In the lab, unstrained AlAsO4 (P3121) shows a volume of 13.63 Å³/atom (293 K, diffraction). AlAsO4 in I-4 (-0.8% biaxial strain in the (001) plane) was studied in PBEsol, where its mean atomic volume equals 16.4 Å³ per atom.
Al1 B1 In1 N3 in P3m1 was studied in HSE06, where its calculated E<sub>g</sub> equals 1.96 eV.